perovskite potassium trifluorocuprate(II) in I4/mcm by r2SCAN+rVV10 → average volume per atom 13.0 Å3/atom [experiment: volume = 13.49 Å³/atom (diffraction)]
cubic GaNb4S8 in F-43m by HSE06 → average volume per atom 19.1 Å3/atom [experiment: volume = 19.14 Å³/atom (293 K, diffraction)]
monoclinic Cs2Ge3S8Zn in P21/c by B3LYP (remark: it relaxed far from the starting structure) → average volume per atom 32.7 Å3/atom [experiment: volume = 27.55 Å³/atom (293 K, diffraction)]
fcc calcium metal by revTPSS → average volume per atom 42.0 Å3/atom [experiment: volume = 43.93 Å³/atom (298 K, diffraction)]
tetragonal holmium(III) phosphate in I41/amd by SCAN → average volume per atom 11.6 Å3/atom [experiment: volume = 11.86 Å³/atom (diffraction)]
monoclinic EuKS4Si in P21 by HSE06 → average volume per atom 25.9 Å3/atom [experiment: volume = 24.64 Å³/atom (170 K, diffraction)]
alpha-strontium monoaluminate by r2SCAN0 → average volume per atom 13.5 Å3/atom [experiment: volume = 13.71 Å³/atom (diffraction)]
monoclinic GeIn2Na2Se6 in Cc by optB86b-vdW → average volume per atom 28.8 Å3/atom [experiment: volume = 28.33 Å³/atom (293 K, diffraction)]
eulytine-type bismuth orthogermanate by B3LYP → average volume per atom 16.4 Å3/atom [experiment: volume = 15.22 Å³/atom (diffraction)]
pyrite-type RuS2 in Pa-3 by HSE06+D3 → average volume per atom 14.2 Å3/atom [experiment: volume = 14.72 Å³/atom (diffraction)]
brucite Mg(OH)2 in P-3m1 by optB86b-vdW → average volume per atom 8.1 Å3/atom [experiment: volume = 8.15 Å³/atom (diffraction)]
delta-TiH2 in Fm-3m by PET-OMATPES (a learned potential that was trained on r2SCAN), at its own relaxed structure and not DFT's → average volume per atom 7.1 Å3/atom [experiment: volume = 7.42 Å³/atom (diffraction)]
orthorhombic barium zinc fluoride in Cmc21 by r2SCAN+rVV10 → average volume per atom 14.5 Å3/atom [experiment: volume = 14.79 Å³/atom (10 K, diffraction)]
cubic dicesium tin hexaiodide in Fm-3m by RPBE → average volume per atom 57.2 Å3/atom [experiment: volume = 43.67 Å³/atom (293 K, diffraction)]
tetragonal EuGe3Ir in I4mm by PBE+D3 → average volume per atom 19.4 Å3/atom
Ni3Si in Pm-3m by r2SCAN → average volume per atom 10.4 Å3/atom